## copper thiophosphate (P4̄3m, no. 215), on the lattice of Cu3PSe4
PBEsol results
density of states within about 0.2 eV of the Fermi level: 0.315 states/eV per atom

## Ruddlesden-Popper Sr2TiO4 (I4/mmm), +0.75% shear strain between [001] and [110]
PBEsol results
remark: without LO-TO splitting
highest zone-center phonon frequency: 557 cm-1
observed: unstrained Sr2TiO4 (I4/mmm): highest zone-centre phonon 578 cm⁻¹ (powder, Raman)

## As2 La2 O2 Pd1 Zn1 (P4̄m2, no. 115), +1.6% uniaxial strain along [100], other dimensions held
LDA results
density of states within about 0.2 eV of the Fermi level: 0.459 states/eV per atom

## Al4 As2 P1 Sb1 (I4̄, no. 82)
PET-OMAD-S (machine-learned potential) results
shear modulus (Hill average): 35.64 GPa
Young's modulus (Hill average): 90.57 GPa
elastic constant C11: 98.28 GPa
elastic constant C12: 49.96 GPa
elastic constant C13: 49.66 GPa
elastic constant C33: 96.85 GPa